In2ScGaN4 (P3m1) (1 + 1 superlattice) was studied in DFT-PBEsol, where its calculated band gap equals 0.90 eV.
Within MACE-MPA-0 (machine-learned potential), ZrHfCN (P4/mmm) is found to have a bulk modulus of 281 GPa.
In4AlGaAs4Sb2 (P3m1) (2 + 2 superlattice) was studied in PET-MAD-S 1.6 (machine-learned potential), where its enthalpy of formation equals -0.35 eV per atom.
Within rev-vdW-DF2, a free-standing 2D crystal of CrPI (two layers, turned 180°, P over a hollow) (remark: doubtful) is found to have a workfunction of 4.57 eV.
Ti4AlInN2 (P-6m2) (1 + 1 superlattice) was studied in rSCAN, where its calculated band gap equals 0.00 eV.
A sheet of MoSeTe was studied in DFT (LDA) (remark: doubtful), where its IP equals 5.75 eV.
anatase-type ZrO2 was studied in DFT-PBE, where its unit cell dimension a equals 4.032 Å, its lattice parameter c equals 10.77 Å, its ρ_calc equals 4.674 g cm⁻³, its mean NN distance equals 2.084 Å and its average nearest-neighbor distance around Zr (CN = 6) equals 2.111 Å. Measurements on ZrO2 (monoclinic, P21/c) find a density of 5.65 g/cm³.
Within MACE-MPA-0 (machine-learned potential), Ta2Zr2Si3Ge (Pm) (remark: doubtful: it relaxed to a cell whose proportions differ from the given one's by over 8%) is found to have a V/N of 17.3 Å3/atom.
Within PBE+D3(BJ), a sheet of NiClBr (two layers, parallel, Cl over Ni) (remark: doubtful) is found to have an electron affinity of 4.98 eV.
Pb3CdTe2Se2 (P21/m) (2 + 2 superlattice) was studied in DFT (r2SCAN), where its ρ_calc equals 7.812 g cm⁻³, its mean NN distance equals 3.016 Å, its unit cell dimension a equals 7.698 Å, its b-axis length equals 4.413 Å, its lattice parameter c equals 14.60 Å and its ∠(a, c) of the conventional cell equals 100.4 deg.
Within PBE+D3(BJ), a free-standing 2D crystal of NbNBr (two layers, parallel, Br over N) (remark: doubtful) is found to have a workfunction of 4.69 eV.
Within PBE0@PBE, a sheet of Bi2Se2Te (two layers, parallel, Se over Se) is found to have an electron affinity of 4.27 eV.
A free-standing 2D crystal of ScSbTe3 (two layers, turned 180°, Te over a deeper Te) was studied in hybrid DFT (HSE06) (remark: doubtful: the step to a band edge, which was taken from another method's bands, may not hold here), where its electron affinity equals 3.34 eV.
Pb2SiGeC4 (P3m1) (2 + 2 superlattice) was studied in PET-OMat-S (machine-learned potential), where its V/N equals 14.9 Å3/atom.
InGaPAs (Pmm2) (1 + 1 superlattice) was studied in r2SCAN+rVV10, where its direction-averaged hole mass mh (harmonic mean) equals 0.135 m_e.
Within DFT-PBE, Pb2HfTiN4 (Cm) (1 + 1 superlattice) (remark: doubtful: it includes the strain energy of another functional's geometry) is found to have an enthalpy of formation of -0.78 eV per atom.
A sheet of SnZnSe2 (two layers, turned 180°, Se over Se) was studied in HSE03, where its calculated band gap equals 0.97 eV.
A free-standing 2D crystal of MoSe2 (two layers, parallel, Se over Se) was studied in hybrid DFT (HSE06), where its electron affinity equals 3.74 eV.
TiSnSe2S2 (P3m1) (4 + 4 superlattice) was studied in PBE+D3(BJ), where its V/N equals 22.1 Å3/atom.
A free-standing 2D crystal of GaSe (two layers, turned 180°, Se over a hollow) was studied in HSE06@PBE, where its electron affinity equals 3.65 eV.
Mo was studied in SCAN, where its DOS within ~0.4 eV of EF equals 0.579 states/eV per atom, its intraband plasma frequency ωp (isotropic average) equals 8.769 eV and its ρ × λ (directional average) equals 6.215 10⁻¹⁶ Ω m². As measured, it has a plasma energy of 7.5 eV. As measured, Mo (Im-3m) has a product of resistivity and mean free path of 6.2 10⁻¹⁶ Ω m² (film, 295 K, by Fuchs' model, Fuchs-Sondheimer fit of resistivity against thickness).
Within PET-OMAD-S+D3(BJ) (machine-learned potential), a free-standing 2D crystal of ordered AlSe0.5S0.5 (two layers, turned 180°, Se over S) is found to have a binding energy per unit area between the two layers of 0.303 J/m^2.
NiPdAgSn (P4/nmm) (1 + 1 superlattice) was studied in DFT-PBEsol, where its V/N equals 15.2 Å3/atom.
Within PET-OMat-S+D3(BJ) (machine-learned potential), ordered BeI0.5Br1.5 (Cm) is found to have an enthalpy of formation of -1.13 eV per atom.